Q: What does r²SCAN give for monoclinic Sn<sub>2</sub>SrCs<sub>2</sub>Se<sub>3</sub>S in Cm, #8?
A: The average volume per atom is 34.8 Å3/atom.

Q: What does mBEEF give for monoclinic Al<sub>2</sub>NaS<sub>3</sub>I in Cm, #8 (-0.75% (001) biaxial strain) (remark: doubtful: the cell may not be fully relaxed)?
A: The average volume per atom is 26.4 Å3/atom.

Task: estimate the r²SCAN result for D022 TaPd3 in I4/mmm.
Answer: average volume per atom 15.2 Å3/atom
Experiment gives it a volume of 15.01 Å³/atom (diffraction).

Q: What does SevenNet-l3i5 (machine-learned potential) give for rhombohedral PbPdF<sub>6</sub> in R-3m, #166?
A: The average volume per atom is 14.0 Å3/atom.